Calculated properties

1. AlB2-type ScB2 (P6/mmm): r2SCAN, from the Fermi surface mean plasma frequency 5.57 eV
2. CsBaP (P4/nmm): DFT-HSE06 theoretical band gap 1.8 eV
3. CsLiWO4 (P213), spin-restricted: DFT-r2SCAN theoretical band gap 5.2 eV
4. Ba2BiScO6 (Fm-3m): G0W0@r2SCAN theoretical excess of the least direct gap over the band gap by G0W0, before the exciton 0.00 eV
5. Nb2AlC MAX phase: DFT-r2SCAN volume 15 Å³ per atom
6. TlAlCl4 (I41/a): DFT-r2SCAN energy of formation -1.7 eV per atom
7. Th3Cd2C (Pmmm): DFT-r2SCAN density 10.24 g/cm³, energy above competing phases 34 meV/atom, cohesive energy 4.86 eV/atom, states at Fermi level 0.78 per eV per atom
8. NiPo2 (P-3m1): r2SCAN+rVV10 energy of formation -0.1 eV per atom
9. LiMnBi (P4/nmm): DFT-HSE06 theoretical band gap 0.8 eV
10. Y2MgO4 (Fd-3m): DFT-r2SCAN net moment 0.0 μB per atom
11. Li2NbSbO6 (P-1): DFT-r2SCAN electronic permittivity by r2SCAN 3.64
12. Sr2GaSbO6 (I4/m): DFT-r2SCAN theoretical band gap 2.2 eV [measured: band gap = 3.52 eV (powder, 295 K, diffuse reflectance)]
13. NaLiO (P63/mmc): DFT-r2SCAN volume 10 Å³ per atom
14. NaNb2S4 (P2/m), wavelength: 633, thickness: 10: r2SCAN, from the optical spectrum plasma energy of the free electrons 3.64 eV
15. Li5AsSe4Br2 (Amm2): DFT-HSE06 volume 23 Å³ per atom
16. Nb2S2IBr (Imm2): DFT-HSE06 theoretical least direct gap 0.92 eV
17. NaAlTe2 (I-42d): DFT-r2SCAN electronic permittivity by r2SCAN 5.28
18. LiSc2NiC4 (Immm): DFT-r2SCAN energy of formation -0.3 eV per atom
19. Na2TiO3 (P21/c): DFT-HSE06 theoretical band gap 5.4 eV
20. ThAu2P2 (P-3m1): DFT-r2SCAN static permittivity 39
21. Ba3I5Cl (Amm2): r2SCAN+rVV10 volume 39 Å³ per atom
22. Na9Li16Lu6Ir5 (P4/mmm): DFT-r2SCAN energy of formation -0.3 eV per atom
23. K3InAl4Te8 (Cc): DFT-r2SCAN energy of formation -0.8 eV per atom
24. Zr3Nb2Ge3B (Cmcm): DFT-r2SCAN density 7.53 g/cm³, energy above competing phases 114 meV/atom, cohesive energy 6.07 eV/atom, states at Fermi level 0.37 per eV per atom
25. Cu2Zr2Te5 (P-3m1): DFT-r2SCAN energy of formation -0.7 eV per atom
26. Sr2Sb (I4/mmm): DFT-PBEsol density 4.56 g/cm³, states at Fermi level 0.33 per eV per atom
27. BiTaO4 (P2/c): DFT-HSE06 electronic permittivity 5.35, lowest optical vibration at Γ 47 cm⁻¹, highest vibration at Γ, with the longitudinal shift 794 cm⁻¹
28. defect chalcopyrite CdIn2Se4: r2SCAN+rVV10 with independent particles and r2SCAN+rVV10's gap, where absorption reaches 1 per μm photon energy at which absorption reaches 1 per μm 1.46 eV
29. Zn2(NH2)F3 (P21/m): r2SCAN+rVV10 density 3.90 g/cm³, cohesive energy 3.56 eV/atom
30. YF3 (Pm-3m): DFT-r2SCAN density 2.94 g/cm³, cohesive energy 6.06 eV/atom [measured: YF3 (Pnma): density = 5.069 g/cm³, cohesive energy = 6.14 eV per atom (heats of formation)]
31. AcBr3 (P63/m): r2SCAN+rVV10 density 5.82 g/cm³, energy above competing phases -432 meV/atom, cohesive energy 4.46 eV/atom [measured: density = 5.85 g/cm³ (298 K)]
32. LiGa2Al2 (I4/mmm), compare: mixture: BEEF-vdW against the same mixture energy in BEEF-vdW above the mixture of its competing phases 30 meV per atom